Formula, Space group, Case, experimental value, Theory, Result
trigonal BaCu2SnS4 (barium copper tin sulfide), #152, "Br_{S} (site 1 of 2), 1/12 substitution", -, r2SCAN, unit-cell edge length a 6.421 angstrom; cell parameter along the c axis 15.77 angstrom; mean distance between the dopant and its 3 nearest neighbours 2.838 angstrom; relative change in volume per atom 2.671 %
tetragonal In4AlN5 (indium aluminum nitride), #119, -, -, r2SCAN, unit-cell edge length a 3.434 angstrom; cell parameter along the c axis 24.45 angstrom
monoclinic AgP3O8, #12, "Cu_{Ag}, 1/4 substitution", -, HSE06, unit-cell edge length a 7.732 angstrom; lattice parameter b 4.813 angstrom; cell parameter along the c axis 8.334 angstrom; mean distance between the dopant and its 2 nearest neighbours 1.933 angstrom; relative change in volume per atom 0.342 %
monoclinic Na2GeSe3, #14, "P_{Se} (site 2 of 3), 1/12 substitution", -, HSE06, unit-cell edge length a 7.154 angstrom; lattice parameter b 16.27 angstrom; cell parameter along the c axis 6.080 angstrom; average distance from the dopant site to its nearest neighbor 2.255 angstrom; relative change in volume per atom -0.423 %
tetragonal intermetallic Fe3Pt4Cu, #123, -, -, PBEsol, unit-cell edge length a 2.702 angstrom; cell parameter along the c axis 14.65 angstrom
hexagonal Zr3FeAl3Si2 (zirconium iron aluminum silicide), #189, -, -, r2SCAN, unit-cell edge length a 6.596 angstrom; cell parameter along the c axis 3.930 angstrom; crystallographic density D_x 5.232 g/cm3; avg. NN distance r_NN 2.562 angstrom; shortest interatomic distance 2.506 angstrom
Ag3Cu2Al5, Cm, -, -, r2SCAN, unit-cell edge length a 9.921 angstrom; lattice parameter b 2.860 angstrom; cell parameter along the c axis 10.77 angstrom
Mg3BN3, P63/mmc, "Sb substituting for B, 1 in 6", -, r2SCAN, unit-cell edge length a 3.571 angstrom; cell parameter along the c axis 16.19 angstrom; mean distance between the dopant and its 2 nearest neighbours 1.957 angstrom; relative change in volume per atom 3.123 %
monoclinic Zr8N7 (zirconium nitride), #12, "P_{N} (site 4 of 4), 1/14 substitution", -, r2SCAN, unit-cell edge length a 11.36 angstrom; lattice parameter b 6.574 angstrom; cell parameter along the c axis 5.670 angstrom; mean distance between the dopant and its 6 nearest neighbours 2.427 angstrom; relative change in volume per atom 3.081 %
cubic Pd, #225, "Hf_{Pd}, 1/27 substitution", -, r2SCAN, unit-cell edge length a 3.919 angstrom; mean distance between the dopant and its 12 nearest neighbours 2.758 angstrom; relative change in volume per atom 0.971 %
orthorhombic Ag2ClBr, #42, -, -, HSE06, unit-cell edge length a 11.75 angstrom; lattice parameter b 12.43 angstrom; cell parameter along the c axis 7.194 angstrom; crystallographic density D_x 4.186 g/cm3; avg. NN distance r_NN 2.629 angstrom; shortest interatomic distance 2.585 angstrom
rhombohedral intermetallic CrGa4, #166, "Co_{Cr}, 1/5 substitution", -, r2SCAN, unit-cell edge length a 7.886 angstrom; cell parameter along the c axis 4.820 angstrom; mean distance between the dopant and its 8 nearest neighbours 2.406 angstrom; relative change in volume per atom -1.453 %
trigonal Ga4TeSe2S, #156, "Cl_{S}, 1/4 substitution", -, r2SCAN+D3(BJ), unit-cell edge length a 3.828 angstrom; cell parameter along the c axis 16.02 angstrom; mean distance between the dopant and its 3 nearest neighbours 2.633 angstrom; relative change in volume per atom 1.241 %
trigonal Hf12Ga3SiC8, #157, near pair, -, r2SCAN, unit-cell edge length a 5.779 angstrom; cell parameter along the c axis 24.71 angstrom; closest separation of the Si atom pair 3.337 angstrom
Sr2ZnS3, Pnma, -, "a = 8.458, b = 4.069, c = 16.401 Å (powder, on the paper's own axes)", HSE06, unit-cell edge length a 8.494 angstrom; lattice parameter b 4.075 angstrom; cell parameter along the c axis 16.44 angstrom
VTaCSe2, -, isolated sheet, -, r2SCAN, unit-cell edge length a 3.240 angstrom; thickness between the outermost atoms 5.679 angstrom